Simulation summary

Q: What does DFT (r2SCAN) give for AgPd2Sn (space group Pmmm)?
A: The formation energy is -0.3 eV/atom.

Task: estimate the DFT-PBEsol result for RuSc6Se2 (space group P-62m).
Answer: volume 19 Å³/atom

Q: What does DFT-PBEsol give for Pd2Y (space group Fd-3m) (remark: without LO-TO splitting)?
A: The highest zone-center phonon frequency is 271 cm-1.

Task: estimate the rMS-RPBEl result for CoHf2 (space group I4/mcm).
Answer: volume 18 Å³/atom

Q: What does r2SCAN+D3(BJ) give for CdPbF6 (space group R-3)?
A: The volume is 12 Å³/atom.

Task: estimate the hybrid DFT (HSE06) result for In3Pu (space group P4/mmm) ((001) biaxial strain, ε∥ = +2.4%, ε⊥ = 0) (remark: not the ground state).
Answer: density of states within about 0.4 eV of the Fermi level 0.428 states/eV per atom

Q: What does DFT-PBEsol give for Gd2InLi2 (space group P4/mbm)?
A: The net magnetic moment is 3.1 μB/atom.

Task: estimate the r2SCAN+D3(BJ) result for InAs7O12 (space group P1).
Answer: formation energy -1.3 eV/atom

Task: estimate the DFT-PBEsol result for Pb4S6SeSn3 (space group Cm) (at 2 gigapascals).
Answer: lattice constant a 13.61 Å, lattice constant b 4.101 Å, lattice constant c 12.30 Å, density 7.080 g/cm³, mean distance to the nearest neighbour 2.863 Å and shortest distance from Sn to its first shell of neighbours 2.791 Å

Task: estimate the MVS result for Ni4Pd3 (space group Immm).
Answer: calculated band gap 0.0 eV

Q: What does DFT-PBEsol give for BaO5PbZr (space group C2/c)?
A: The volume is 17 Å³/atom.

Q: What does DFT-PBEsol give for CoGeMnRh (space group F-43m) (ε_[111] = +2%, uniaxial)?
A: The lattice constant a is 5.866 Å, the density is 9.529 g/cm³, the mean distance to the nearest neighbour is 2.522 Å, the shortest distance from Ge to its first shell of neighbours is 2.517 Å, the longest distance from Ge to its first shell of neighbours is 2.608 Å and the mean transverse strain is -0.561 %.
When CoGeMnRh (LiMgPdSn-type (Y-type) cubic Heusler, F-43m) is measured, a = 5.89 Å (300 K, powder XRD).